DFT results

At the AM05 level, Ga3AlN3P [R3m] (Cm order with 50% unlike pairs) (remark: doubtful: it includes the strain energy of another functional's geometry) shows an energy relative to the ordered R3m structure of -0.011 meV/atom.
According to HSE06+D3, C3H3BrN2O3 [P21/m] (-1% biaxial strain in the (001) plane) has a unit-cell parameter a of 6.763 angstrom, a unit cell dimension b of 6.327 angstrom, a c-axis length of 7.061 angstrom, a crystallographic density D_x of 2.235 g/cm3, a mean nearest-neighbour (NN) spacing of 1.270 angstrom and a shortest N nearest-neighbour distance of 1.221 angstrom.
At the HSE06+D3(BJ) level, V3Se2Te4 [P3m1] shows a calculated energy gap of 0.00 eV.
According to HSE06 hybrid DFT, Rb2MnBr4 [I4/mmm] (remark: not the ground state) has an enthalpy of formation of -1.70 eV/atom.
According to MACE-MPA-0 (machine-learned potential), Ca2CPNIBr [Pm] has a B_0 of 27 GPa.
According to r2SCAN meta-GGA, Lu3InN2 [P63/mmc] has a calculated energy gap of 0.00 eV.
According to HSEsol, Ag2FeSnS4 [Fmm2] (-2% biaxial strain in the (001) plane) has a largest on-site spin moment of 3.401 μ_B.
According to PBEsol+DMFT, Fe5GaIn2 [P4/mmm] (at 20 GPa) has a largest lasting magnetic moment of any d shell in the paramagnetic regime of 2.513 μ_B and a max. d-shell μ_inst of 2.729 μ_B.
According to r2SCAN meta-GGA, BaCdS2O8 [R-3] (remark: doubtful) has a directionally averaged hole effective mass (harmonic mean) of 3.616 m_e.
According to DFT-LDA, Cs2InI5 [P4/mmm] has a CBM effective mass of 0.30 m_e.
According to GAM, La2Mn3ZnSi4 [P-4m2] (spins ferromagnetic) (remark: doubtful: it includes the strain energy of another functional's geometry) has an enthalpy of formation of -0.39 eV/atom.
At the rVV10 level, Fe3S4 [R-3m] (on the lattice of Bi3S4) shows a second-order elastic constant C44 of 2.16 GPa and a largest on-site spin moment of 2.670 μ_B. Experimentally, Fe3S4 (Fd-3m) has an ordered moment of 3.25 μB (for Fe, on the octahedral site, the larger of the two, at 10 K, by neutron powder diffraction).
According to r2SCAN meta-GGA, Ta2Co [I4/mcm] (-1% biaxial strain in the (110) plane) has an ε_zz (z normal to the (110) plane) of 1.121 %.
At the GGA-PBEsol level, ZnTiF6 (zinc fluorotitanate) [Fm-3m] (remark: doubtful) shows a directionally averaged hole effective mass (harmonic mean) of 1.196 m_e.
According to PET-OMat-S (machine-learned potential), CaIn2Te4 [I422] has an average volume per atom of 35.0 A^3/atom.
At the r2SCAN meta-GGA level, Sr3V2O8 [R-3m] (+1% biaxial strain in the (10-10) plane) shows an average volume per atom of 14.3 A^3/atom. In experiments on unstrained Sr3V2O8 (R-3m), the volume is 14.10 Å³/atom (diffraction).
At the HSE06 hybrid DFT level, ordered W0.75Mo0.25O3 [I4mm] (remark: doubtful) shows a directionally averaged hole effective mass (harmonic mean) of 1.516 m_e.
According to LDA+SOC, NiCoPd3Al [P-6m2] has a net spin moment of 0.38 μB per atom.
According to HSE06 hybrid DFT, Au4B4TeSSe6 [P1] (on the lattice of Ag4B4TeSSe6) (remark: doubtful: the result may have an error that comes from the set-up or the analysis) has a mean radius of the first coordination shell around the gold site of 2.766 angstrom.
At the TPSS level, NbNiPt [Pma2] shows a density of states within about 0.4 eV of the Fermi energy of 1.204 states/eV per atom, an electron spin polarization in an energy window around E_F of -0.33 % and a largest on-site spin moment of 0.277 μ_B.
At the r2SCAN meta-GGA level, Ca2Ga2O5 [Ima2] (+2% biaxial strain in the (001) plane, other dimensions held) shows a calculated energy gap of 2.53 eV.
According to r2SCAN meta-GGA, Mn3Fe3PtCo [P4mm] has a net spin moment of 2.78 μB per atom.
At the PBEsol+SOC level, CuFeBi [P4/nmm] (+1.6% uniaxial strain along [001]) shows a density of states within about 0.2 eV of the Fermi energy of 0.449 states/eV per atom, a largest on-site spin moment of 2.498 μ_B and a maximum magnitude of the site-projected orbital moment of 0.116 μ_B.
At the WC level, Ga3NP2 [P3m1] shows a calculated energy gap of 0.00 eV.
According to r²SCAN+rVV10, Ti2Ir2Co2ZnGa [P-4m2] has an average volume per atom of 13.3 A^3/atom.
At the PBEsol+D3(BJ) level, C16H10ZnN4O2 [P-1] (at 1 GPa) (remark: doubtful) shows a CBM effective mass of 6.71 m_e.
According to HSE06+BSE, Kr (krypton) [P63/mmc] (at 8 GPa) has a refractive index at λ = 589 nm from the Bethe–Salpeter equation of 1.754. When Kr (solid, Fm-3m) at ambient pressure is measured, the refractive index is 1.346 (at 546.1 nm, solid at the triple point).
At the HSE06 hybrid DFT level, chalcopyrite silver indium ditelluride (-0.5% biaxial strain in the (100) plane) shows a c-axis length of 12.77 angstrom, a crystallographic density D_x of 5.823 g/cm3, a mean nearest-neighbour (NN) spacing of 2.807 angstrom, a shortest Te nearest-neighbour distance of 2.806 angstrom, a largest Te–ligand distance in the first coordination shell of 2.810 angstrom and an ε_zz (z normal to the (100) plane) of 0.647 %. In the lab, unstrained AgInTe2 (chalcopyrite, I-42d) shows a = 6.42, c = 12.59 Å (298 K) and a density of 6.05 g/cm³ (298 K).
According to GGA-PBEsol, PbNiBiF [P4/nmm] (+1.5% uniaxial strain along [001]) has a R at 589 nm of 49.37 %, a real part of the complex refractive index at 589 nm of 2.803, an imaginary refractive index (589 nm) of 2.772, a real part of the complex refractive index at 193 nm of 0.989 and an imaginary refractive index (193 nm) of 1.865.
At the r2SCAN meta-GGA level, SrCu2O2 [I41/amd] (+2% biaxial strain in the (001) plane) shows a directionally averaged hole effective mass (harmonic mean) of 0.838 m_e, an E_strained − E_unstrained of 2.933 meV/atom and a ⟨σ_∥⟩ (tension positive) of 1.765 GPa.
According to BKS (force field), fluorite-type silicon(IV) oxide has a relative energy E_rel (reference: C2/m structure) of 781.0 meV/atom.
At the r2SCAN meta-GGA level, Pd3Pt3Ge8 [P2/m] shows a density of states within about 0.4 eV of the Fermi energy of 0.337 states/eV per atom.